| compound | symmetry | system | expt. | functional | remark | result |
|---|---|---|---|---|---|---|
| anti-K2NiF4-type Bi2Ca4O | - | Bi-site S (SBi), 1/10 substitution | - | DFT-r2SCAN | - | unit-cell parameter a 4.703 Å; c 16.50 Å; average nearest-neighbor distance at the 9-coordinate dopant site 3.228 Å; per-atom volume change ΔV/V0 -1.426 % |
| AlIn5NP5 | P1, #1 | N-site O (ON), 1/4 substitution | - | DFT-r2SCAN | - | unit-cell parameter a 4.059 Å; b-axis length 6.960 Å; c 10.63 Å; average nearest-neighbor distance at the 4-coordinate dopant site 2.482 Å; per-atom volume change ΔV/V0 1.025 % |
| Ti3V | Cmcm, #63 | - | - | DFT-r2SCAN | - | unit-cell parameter a 7.137 Å; b-axis length 8.504 Å; c 4.281 Å; mass density 4.973 g cm⁻³; mean nearest-neighbour distance 2.694 Å; minimum interatomic distance 2.676 Å |
| t-O2Zr | - | - | a = 5.11 Å (tetragonal, face-centred fluorite-type cell) | DFT-HSE06 | - | unit-cell parameter a 3.588 Å; c 5.200 Å |
| Ir2O6Sr | P-31m, #162 | Ir-site Pt (PtIr), 1/6 substitution | - | DFT-r2SCAN | doubtful | unit-cell parameter a 5.298 Å; c 5.231 Å; average nearest-neighbor distance at the 6-coordinate dopant site 2.002 Å; per-atom volume change ΔV/V0 0.319 % |
| AlCNNb | P3m1, #156 | C-site O (OC), 1/9 substitution | - | DFT-r2SCAN | - | unit-cell parameter a 3.228 Å; c 5.506 Å; average nearest-neighbor distance at the 4-coordinate dopant site 2.047 Å; per-atom volume change ΔV/V0 -0.997 % |
| In3S4 | Fd-3m, #227 | - | a = 10.724 Å (diffraction) | DFT-PBEsol | - | unit-cell parameter a 10.99 Å |
| Co5Mn4Ni | P4/mmm, #123 | Mn-site Fe (FeMn) (14-fold site), 12.5% Fe doping | - | DFT-r2SCAN | - | unit-cell parameter a 2.849 Å; c 14.14 Å; average nearest-neighbor distance at the 14-coordinate dopant site 2.625 Å; per-atom volume change ΔV/V0 -0.141 % |
| Ti2V5W5 | P3m1, #156 | - | - | DFT-r2SCAN | - | unit-cell parameter a 4.365 Å; c 10.79 Å |
| CoCuInNb | F-43m, #216 | - | - | DFT-r2SCAN | - | unit-cell parameter a 6.165 Å; mass density 9.360 g cm⁻³; mean nearest-neighbour distance 2.670 Å; minimum interatomic distance 2.670 Å |
| Nb2B3 | C2/c | - | - | DFT-r2SCAN | - | unit-cell parameter a 3.308 Å; b-axis length 19.49 Å; c 3.128 Å |
| TiCo | Pm-3m | Ge substituting for Co, 1 in 16 | - | DFT-PBEsol | doubtful | unit-cell parameter a 2.952 Å; average nearest-neighbor distance at the 8-coordinate dopant site 2.628 Å; per-atom volume change ΔV/V0 1.204 % |
| NiAs-type AlP | P63/mmc, #194 | - | - | DFT-r2SCAN | - | unit-cell parameter a 3.598 Å; c 5.708 Å |
| In7GaSe4S4 | P3m1 | Sb substituting for S (site 2 of 4), 1 in 12 | - | r²SCAN+D3(BJ) | - | unit-cell parameter a 3.945 Å; c 32.91 Å; average nearest-neighbor distance at the 3-coordinate dopant site 2.738 Å; per-atom volume change ΔV/V0 1.277 % |
| Y2AuP2O | C2/m | - | - | DFT-r2SCAN | - | unit-cell parameter a 14.86 Å; b-axis length 4.116 Å; c 9.521 Å; mass density 6.704 g cm⁻³; mean nearest-neighbour distance 2.295 Å; lattice parameter β (conventional cell) 129.6 degrees |
| Fe2Ir5Ni2 | - | (001) film, roughly 11 angstroms thick, using the ordered phase's crystallographic axes | - | DFT-PBEsol | not the ground state | unit-cell parameter a 3.752 Å; b-axis length 11.04 Å; mean nearest-neighbour distance 2.546 Å; geometric thickness (center to center of the outermost atoms) 9.215 Å |